Calculated properties

[Vashishta (force field)] orthorhombic tridymite (SiO2) [C2221], -1% uniaxial strain parallel to [001]: V/N = 14 A^3/atom; vs measured: unstrained SiO2 (C2221): volume 15.08 Å³/atom (diffraction)
[HSE06 hybrid DFT] tetragonal Nb3Cu2 [I4/mmm]: V/N = 16 A^3/atom
[PET-MAD-S 1.6 (machine-learned potential)] rhombohedral In2Al5P7 [R3m]: V/N = 22 A^3/atom
[r2SCAN meta-GGA] trigonal In4Al2PSb5 [P3m1], -3% (0001) biaxial strain: V/N = 30 A^3/atom
[r²SCAN+D3(BJ)] monoclinic CuAlTe2 [Pm], at a pressure of 2 GPa: V/N = 24 A^3/atom
[rev-vdW-DF2] rhombohedral Li2MgZnH6 [R3]: V/N = 9 A^3/atom
[HSE06 hybrid DFT] tetragonal La2PdZnAs2O2 [P-4m2], +1.6% uniaxial strain parallel to [100]: V/N = 19 A^3/atom
[GGA-PBEsol] tetragonal CaMgRh2N2 [P4/mmm]: V/N = 14 A^3/atom
[MS-B86bl] tetragonal Pd2AuAl [P4/mmm]: V/N = 15 A^3/atom
[rSCAN] orthorhombic Cs4AgI3 [Cmmm], at a pressure of 4 GPa: V/N = 44 A^3/atom
[GGA-PBEsol] trigonal BaMgZn2Al2 [P-3m1]: V/N = 22 A^3/atom
[DFT-LDA] Pb6SiO8 [F-43m]: V/N = 19 A^3/atom
[GGA-PBEsol] ZnSe: V/N = 22 A^3/atom; vs measured: volume 22.76 Å³/atom (diffraction)
[MS2] tetragonal BaMgInSn2 [I-4m2]: V/N = 30 A^3/atom
[PET-OMAD-S (machine-learned potential)] trigonal BaLaCu2Zn2 [P-3m1] (remark: doubtful: it relaxed to a cell whose proportions differ from the given one's by over 8%): V/N = 23 A^3/atom
[HSE06 hybrid DFT] tetragonal Rh2AgGe [P4/mmm]: V/N = 14 A^3/atom
[r2SCAN meta-GGA] monoclinic IrPdAl4 [C2/m]: V/N = 14 A^3/atom
[SevenNet-0 (machine-learned potential)] BaSrGa2Sn2 [P4mm]: V/N = 31 A^3/atom
[r2SCAN meta-GGA] hexagonal Mg2CdBN3 [P63/mmc]: V/N = 14 A^3/atom
[GGA-PBEsol] NbNiB [P-62m]: V/N = 11 A^3/atom; vs measured: NbNiB (Cmcm): volume 11.41 Å³/atom (diffraction)
[r2SCAN meta-GGA] monoclinic Ge4SSe2Te [P2/m]: V/N = 23 A^3/atom
[r2SCAN meta-GGA] monoclinic Zr4V3CrGe4 [C2/m], at a pressure of 10 GPa: V/N = 16 A^3/atom
[HSE12] hexagonal Ni6SnSb [P-6m2]: V/N = 12 A^3/atom
[r²SCAN+rVV10] tetragonal Fr5CuO2Po [P4/mmm]: V/N = 40 A^3/atom